HSE run on ordered CdS₀.₂₅Se₀.₇₅ (Cm) finished: volume = 28.1 Å³ per atom
GGA-PBEsol run on ordered NaSn₀.₅Ge₀.₅Cl₃ (R3) finished: volume = 27.6 Å³ per atom
PET-OMat-S (machine-learned potential) run on LiBa₂NS (P4/mmm) (remark: without LO-TO splitting) finished: highest zone-center phonon = 498 cm⁻¹
GGA-PBEsol run on LiZr₃ (Cmcm) finished: volume = 21.0 Å³ per atom
rVV10 run on ZnN₂F₂ (C2/m) (remark: doubtful) finished: lattice constant c = 7.848 Å
HSE run on Te (P3₁21), +0.5% [0001] uniaxial strain finished: volume = 36.4 Å³ per atom; vs measured: unstrained Te (P3221): volume = 33.77 Å³/atom (diffraction)
r²SCAN run on TaW₃ (P2/m) finished: volume = 16.3 Å³ per atom
OFR2 run on NbSe₂Br₂ (C2/m), in the NbSe₂I₂ lattice finished: computed smallest direct gap = 1.165 eV
HSE06+D3 run on epsilon-InSe, -2% [0001] uniaxial strain finished: volume = 29.6 Å³ per atom
rVV10 run on Ta₂TiFe₃Co₃Si₃ (Imm2) (remark: doubtful: it includes the strain energy of another functional's geometry) finished: energy of mixing from TiFeCoSi and TaFeCoSi in the F-43m structure = 2.373 meV/atom
PET-MAD-S 1.6 (machine-learned potential) run on ZnIn₄As₄Se (R3m) (remark: without LO-TO splitting) finished: highest zone-center phonon = 252 cm⁻¹
mTASK run on MoMn₂O₆ (P3̄1m) finished: density of states within about 0.2 eV of the Fermi level = 0.190 states/eV per atom, spin polarisation near the Fermi level = 100 %, largest spin moment on one atom = 3.587 μB